L12 Pd3Sn
functional: r²SCAN
atomic volume: 16.0 Å³/atom
observed: volume = 15.61 Å³/atom (diffraction)